TlCdO₂F in R-3m, no. 166 by rev-vdW-DF2 → ρ 8.06 g/cc, signed distance to the hull of all other phases (positive above) 72 meV per atom
NbBr2Cl2 in Immm by HSE06 → calculated band gap Eg 2.02 eV
ZrAs2O6F2 in P-3 by r2SCAN → ρ 3.54 g/cc, signed distance to the hull of all other phases (positive above) 32 meV per atom, cohesive energy 4.95 eV/atom
Sm₂Zn₇ in Cmcm, no. 63 by PBE (remark: 4f moments left out) → total magnetic moment per atom 0.00 μB per atom
RbAgUSe₃ in Cmcm, no. 63 by r2SCAN+rVV10 → average volume per atom 28.4 Å3/atom; vs experiment: volume = 28.27 Å³/atom (153 K, diffraction)
TlPaF₆ in P2/m, no. 10 by HSE06 → calculated min. direct gap 4.48 eV
RbMnPdBr₅ in P2₁/m, no. 11 by r2SCAN+U+rVV10 → average volume per atom 30.2 Å3/atom
monoclinic yttrium orthoniobate by HSE06 → calculated band gap Eg 5.22 eV; vs experiment: band gap = 4.1 eV
Cs₂GeP₂ in Ibam, no. 72 by r2SCAN → optical dielectric constant calculated with r2SCAN 5.30
Li₆O₂(O₂) in P-3m1, no. 164 by r2SCANh → total magnetic moment per atom 0.00 μB per atom
WOsB₆ in Imm2, no. 44 by PBE → total magnetic moment per atom 0.00 μB per atom
cubic ruthenium ditelluride by PBEsol → total magnetic moment per atom 0.00 μB per atom